First-principles data

When the point defect N_i^{0} in triiron nitride [P6_322] (supercell size: 24 atoms) is calculated with DFT-PBE, the electronic density of states near the Fermi level (within about 0.4 eV) is 0.932 states/eV per atom, the spin polarization P close to the Fermi level is -45.78 %, the total spin magnetic moment of the cell is 32.72 Bohr magnetons and the largest on-site spin moment is 2.116 Bohr magnetons.
When the point defect Se_S^{0} (site 1 of 3) in a sheet of HfSSe (supercell size: 27 atoms) is calculated with DFT-PBEsol, the IP is 5.60 eV.
We ran DFT-PBE on a (110)-cut slab of cadmium telluride (thickness of about 9 Å, with substitution of the outermost Te by Se) and found that its IP is 5.38 eV.
When bulk PbS (rocksalt, Fm-3m) is measured, the smallest direct gap is 0.41 eV (300 K, direct). When the (001) facet of rock-salt lead sulfide (17.5 Å thick film) is calculated with HSE06@PBE, the calculated direct gap E_g,dir is 1.233 eV.
When the point defect H_i^{0} in hafnium diselenide [P-3m1] (-1.5% biaxial (0001) strain, 27-atom supercell, Hf-rich conditions) is calculated with PET-OMAD-S (machine-learned potential) (remark: doubtful: it includes the strain energy of another functional's geometry), the ΔE_f is 0.86 eV.
When TiNiSi4 [P4/mmm] is calculated with DFT-PBEsol, the average volume per atom is 14.4 Å3/atom.
We ran DFT-PBE on Zn3SSe2 [P3m1] and found that its calculated largest spacing between adjacent energy levels near the Fermi level is 1.241 eV and its calculated occupied-unoccupied gap is 1.241 eV.
When the (11-20) surface of Pt2SSeTe2 [P3m1] (3.9 Å film) is calculated with DFT-PBEsol, the work function Φ is 4.40 eV.
When ordered Mg0.25Cd0.75Se0.5Te0.125S0.375 [Cm] is calculated with MACE-MPA-0+D3(BJ) (machine-learned potential), the formation energy from the elements is -0.75 eV per atom.
We ran RPBE on the (110) facet of L10 PdNi [P4/mmm] (9.4 Å thick film) and found that its work function Φ is 4.76 eV.
When the (11-20) facet of ordered In0.4Ga0.4Al0.2As [R3m] (8.4 Å thick film) is calculated with HSEsol, the IP is 5.47 eV.
We ran SevenNet-0 (machine-learned potential) on the (100) facet of palladium diselenide [Pa-3] (15.8 Å thick film) and found that its surface formation energy is -0.01 J/m^2.
We ran DFT-PBEsol on ordered Cd0.6Hg0.2Zn0.2Se [Cm] and found that its average volume per atom is 27.0 Å3/atom.
When a neutral Al vacancy in zinc-blende AlAs [F-43m] (32-atom cell, Al-rich) is calculated with MACE-MPA-0+D3(BJ) (machine-learned potential), the ΔE_f is 3.51 eV.
We ran r2SCAN+D4 on the (010) surface of GaAlAsP [Cm] (5.9 Å film) and found that its electron affinity χ is 4.92 eV.
We ran DFT-PBE on a (10-10) film of ZnTe (about 7 Å thick, with Se for the outermost Te) and found that its calculated band-gap energy is 1.97 eV.
When Te substituting for S (site 2 of 4) in NbW2SnS8 [P-6m2] (1 in 24) is calculated with rev-vdW-DF2, the substitution energy E_sub is 1.33 eV.
Measurements on NbNi2Al (Fm-3m) find a = 5.976 Å (experimental value quoted from da Rocha et al.). When NbNi2Al [Fm-3m] is calculated with DFT-PBEsol, the a-axis length is 5.925 angstrom.
We ran DFT (LDA) on the (101) facet of HfWO4 [P4/mmm] (11.5 Å thick film) and found that its work function Φ is 4.14 eV.
We ran SevenNet-l3i5 (machine-learned potential) on GeCN2O [Cc] and found that its average volume per atom is 10.0 Å3/atom.
Experiment gives the (001) surface of Al (Fm-3m) a work function of 4.41 eV (fcc, (001) face). When the (001) facet of aluminum (10.1 Å thick film) is calculated with RPBE, the work function Φ is 4.26 eV.
We ran DFT-PBE on ZnAuGe2 [Pmn2_1] and found that its formation energy from the elements is 0.10 eV per atom.
When the (100) facet of MnCoSi [Pnma] (8.4 Å thick film) is calculated with DFT (LDA), the magnetic moment is 1.18 μ_B/atom.
When Sc substituting for Nb (site 2 of 3) in HfNb3Al2C2 [P3m1] (1 in 12) is calculated with AM05 (remark: doubtful: it includes the strain energy of another functional's geometry), the substitution energy E_sub is -0.14 eV.
We ran DFT (LDA) on an atomically thin sheet of CdI2-type hafnium disulfide (2L) and found that its hole conductivity effective mass (directional harmonic mean) is 0.241 m_e.
When a (001)-cut slab of niobium (thickness of about 12 Å, with substitution of the outermost Nb by Mo) is calculated with DFT-PBE, the work function Φ is 3.82 eV.
When an atomically thin sheet of antimony trisulfide [R-3m] (2L) is calculated with PBE+D3(BJ), the electron effective mass is 0.15 m_e.
When the point defect Sb_Ge in germanium-IV (Sb doping level: 3.12%) is calculated with DFT-PBEsol, the a-axis length is 6.989 angstrom, the mean distance between the dopant and its 4 nearest neighbours is 2.686 angstrom and the relative variation of the volume per atom is 1.735 %.
When the (010) surface of Rb2S [Pnma] (10.1 Å film) is calculated with DFT-PBEsol, the electron affinity χ is 1.28 eV.
When the (100) facet of ordered Ti0.5Zr0.5O2 [P-42_1m] (4.8 Å thick film) is calculated with DFT-PBE, the IP is 7.69 eV.
In the lab, ZnS (phase not stated) shows an electron affinity of 3.8 eV. When the (10-10) facet of 2H-zinc sulfide (13.1 Å thick film) is calculated with HSE06@PBE, the electron affinity χ is 3.31 eV.
We ran PBE+D3(BJ) on a sheet of Sb2Te3 [Pnma] (2 layers) and found that its energy of cleavage is 0.55 J/m^2.